Calculated properties

compound & space group & case & functional & remark & result & experimental value \\
\hline
wurtzite aluminium arsenide & - & - & PBEsol & - & a-axis length 4.008 Å; c lattice constant 6.587 Å; mass density 3.692 g/cm³; mean nearest-neighbour distance 2.457 Å & AlAs (F-43m): density = 3.79 g/cm³ (298 K) \\
Nb3Mn8Al & P3m1 & - & PBE & - & a-axis length 4.771 Å; c lattice constant 7.872 Å & - \\
cubic Cr₃Au₃C (chromium gold carbide) & Fd-3m & - & PBE & - & magnetic moment per atom 0.41 μ_B/atom & - \\
Li2TaNbO6 & R3 & +2.4% uniaxial strain along [11-20] & PET-OMat-S+D3(BJ) (machine-learned potential) & - & mean atomic volume 10.8 Å3/atom & - \\
Heusler TiCo₂Mn & - & - & PBE & doubtful & ⟨vF⟩ 2.852 10⁵ m/s & - \\
ZrVSi4 & P2/c & on the lattice of ZrTiSi4 & PBEsol & - & mean nearest-neighbour distance 2.546 Å; average V-site bond length (10 nearest neighbors) 2.710 Å & - \\
tetragonal Sn₂STe & P4/mmm & - & MACE-MPA-0 (machine-learned potential) & - & min. optical phonon freq. at Γ (imag. as negative) -121.7 cm-1 & - \\
tetragonal Mn₂AgAl intermetallic & P4/mmm & treated as non-magnetic & r²SCAN & doubtful: it includes the strain energy of another functional's geometry & energy relative to the FM-initialized state 1215 meV per Mn atom & - \\
Ruddlesden–Popper Li₂SrNb₂O₇ & I4/mmm & (001) in-plane biaxial strain of -3% & PBEsol & - & a-axis length 3.829 Å; c lattice constant 18.79 Å; mass density 4.815 g/cm³; mean nearest-neighbour distance 2.014 Å; shortest center-to-vertex distance in the Sr coordination polyhedron 2.703 Å; longest Sr bond length in the first coordination shell 2.707 Å & unstrained Li2SrNb2O7 (I4/mmm): a = 3.958, c = 18.011 Å (diffraction) \\
MgZnBr4 & P2/m & - & PBE+D3(BJ) & - & electron band mass 0.35 mₑ & - \\
orthorhombic Ti₂TaMoSe₈ (titanium tantalum molybdenum selenide) & Pmm2 & (010) in-plane biaxial strain of -1.2% & r2SCAN+rVV10 & - & DOS near EF (about ±0.4 eV) 0.434 states/eV per atom & - \\
rhombohedral Zr₂NbMoC₄ (zirconium niobium molybdenum carbide) & R3m & - & PBE & - & mass density 7.340 g/cm³; mean nearest-neighbour distance 2.266 Å; a-axis length 3.234 Å; c lattice constant 31.42 Å; average Zr-site bond length (6 nearest neighbors) 2.323 Å & - \\
tetragonal CaMnGa₃ intermetallic & P4/mmm & - & PBE & - & maximum spin magnetic moment on a single atom 3.240 μB & - \\
inverse perovskite Ba₃PbO & - & (001)-plane biaxial strain: -2.4%, cell clamped out of plane & PBEsol & - & strain energy per atom 12.55 meV atom⁻¹; mean in-plane stress σ∥ (positive = tensile) -2.728 GPa & - \\
cubic Ge₂HfTiO₆ & Fm-3m & fixed Sn₂HfTiO₆ cell & LDA & doubtful & directionally averaged hole effective mass (harmonic mean) 1.548 mₑ & - \\
rhombohedral AlGaMgO₄ (aluminum gallium magnesium oxide) & R3m & - & PBEsol & - & enthalpy of formation -2.48 eV/atom & - \\